Simulation summary

| compound | space group | case | method | result | measured |
|---|---|---|---|---|---|
| LuPtSi | I4_1md, no. 109 | - | PBEsol | density 11.67 g/cm³; mean distance to the nearest neighbour 2.571 Å; lattice constant a 3.984 Å; lattice constant c 14.28 Å; mean distance from the Lu site to its 12 nearest neighbours 3.073 Å | - |
| Mg2Sn2PAs3 | Amm2 | - | r2SCAN | volume 27.1 Å³ per atom | - |
| rock-salt CdTe | Fm-3m | +0.75% biaxial strain in the (110) plane | HSE06 | volume 28.2 Å³ per atom | unstrained CdTe (F-43m): volume = 34.01 Å³/atom (diffraction) |
| C6H2F4O2 | P2_1/c, no. 14 | at 1 GPa | HSE06+D3 | longest distance from H to its first shell of neighbours 0.986 Å; change in volume -6.009 % | - |